DFT results

Ba2P7I in P21/m was studied in HSE06, where its theoretical smallest direct gap equals 2.55 eV, its theoretical band-gap energy (incl. SOC) equals 2.31 eV and its theoretical minimum vertical band gap in the presence of SOC equals 2.55 eV.

Within HSE06, Bi3O14P3 in C2 is found to have a theoretical smallest direct gap of 4.59 eV and a theoretical band-gap energy (incl. SOC) of 4.54 eV.

Within HSE06, Cm(HF)(BF4)2F in P21/m is found to have a theoretical smallest direct gap of 7.92 eV and a theoretical band-gap energy (incl. SOC) of 6.88 eV.

CaLi2Rb2Br6 in C2/m was studied in r2SCAN+rVV10, where its theoretical smallest direct gap equals 4.86 eV.

Within HSE06, MgSb in Pbca is found to have a theoretical smallest direct gap of 1.61 eV, a theoretical band-gap energy (incl. SOC) of 1.28 eV and a theoretical minimum vertical band gap in the presence of SOC of 1.54 eV.

C15H11Br2CuN2O in P-1 was studied in HSE06, where its theoretical smallest direct gap equals 1.45 eV and its theoretical band-gap energy (incl. SOC) equals 1.43 eV.

YbFr2F4 in I4/mmm was studied in HSE06, where its theoretical smallest direct gap equals 0.65 eV.

Within HSE06, OsAg3Na2O6 in C2/m is found to have a theoretical smallest direct gap of 1.31 eV.

CsAsIF3 in C2/m was studied in HSE06, where its theoretical smallest direct gap equals 4.19 eV, its theoretical band-gap energy (incl. SOC) equals 4.08 eV and its theoretical minimum vertical band gap in the presence of SOC equals 4.08 eV.

BaSrZr2O6 in P4/mmm was studied in HSE06, where its theoretical smallest direct gap equals 5.12 eV and its theoretical band-gap energy (incl. SOC) equals 4.74 eV.

Within GW (G₀W₀@r2SCAN), CdAg2SiTe3Se in Cm is found to have a theoretical smallest direct gap of 1.25 eV, a quasiparticle renormalization factor Z at the VBM of 0.76, a Z factor at the conduction band edge of 0.78, a theoretical band-gap energy (incl. SOC) of 1.14 eV and a theoretical minimum vertical band gap in the presence of SOC of 1.14 eV.

Within HSE06, LiCuUS3 in Cmcm is found to have a theoretical smallest direct gap of 2.34 eV.

C9H15NO7S in P1 was studied in HSE06, where its theoretical smallest direct gap equals 7.02 eV and its theoretical band-gap energy (incl. SOC) equals 6.92 eV.

Within HSE06, IrHfLi4O6 in C2 is found to have a theoretical smallest direct gap of 1.62 eV.

Within HSE06, Sr2RhO4 in I41/acd is found to have a theoretical smallest direct gap of 1.34 eV.

In the lab, MgSr2Si2O7 (P-421m) shows an optical gap of 7.29 eV (powder, 10 K, host exciton peak in synchrotron VUV excitation spectrum). Within HSE06, MgSr2Si2O7 in P21/c is found to have a theoretical smallest direct gap of 6.32 eV and a theoretical band-gap energy (incl. SOC) of 6.32 eV.